Li$_2$AgSn(110) (space group F$\bar{4}$3m), 7.0 Å film
functional: PBE
calculated energy gap: 0.00 eV

Sc$_2$O$_2$Se (space group I4/mmm), neutral missing Se atom, 45-atom cell
functional: r2SCAN
calculated largest energy gap near the Fermi level: 1.547 eV
calculated HOMO-LUMO energy gap ΔE$_{HL}$: 0.020 eV

MgSiO$_3$(001) (space group Pnma), 7.2 Å film
functional: PBE
average nearest-neighbor distance ⟨d$_{NN}$⟩: 1.822 Å
film thickness (nucleus to nucleus): 6.546 Å
shortest interatomic contact: 1.665 Å

graphite (C) (space group P6$_3$/mmc), atomically thin sheet, 5 layers
functional: rev-vdW-DF2
workfunction: 4.46 eV
observed: C (graphene, P63/mmc): work function 4.6 eV (monolayer)

Sc4C3 (space group R-3m), N substituting for C (6-fold site), 16.7% N
functional: LDA
cell parameter a: 3.667 Å
c-axis lattice parameter: 27.01 Å
average bond length at the dopant site (6 nearest neighbors): 2.349 Å
volumetric strain based on volume per atom: -1.697 %

alpha-RbAlF$_4$(100) (space group P4/mbm), 10.4 Å film
functional: HSE06
calculated lowest direct bandgap: 7.946 eV

Ti$_3$N$_2$ (space group R$\bar{3}$c)
functional: r2SCAN
mean atomic volume: 11.2 A^3/atom

SnO (space group Pmn2$_1$), atomically thin sheet, 3 layers
functional: GLLB-SC
electron band mass: 0.39 m_0

Ga$_5$AlP$_6$(010) (space group Cm), 5.8 Å film
functional: PBEsol
electron affinity χ: 5.19 eV

NbMoN$_2$(11$\bar{2}$0) (space group P$\bar{6}$m2), 5.8 Å film
functional: r2SCAN
workfunction: 4.29 eV

HgZn$_2$Sn$_3$P$_6$ (space group P$\bar{4}$m2)
functional: PBE
cell parameter a: 4.085 Å
c-axis lattice parameter: 17.41 Å

rutile SnO$_2$(100) (space group P4$_2$/mnm), 4.8 Å film
functional: LDA
calculated energy gap: 1.76 eV
observed: bulk SnO2 (P42/mnm): band gap 3.6 eV (300 K, optical)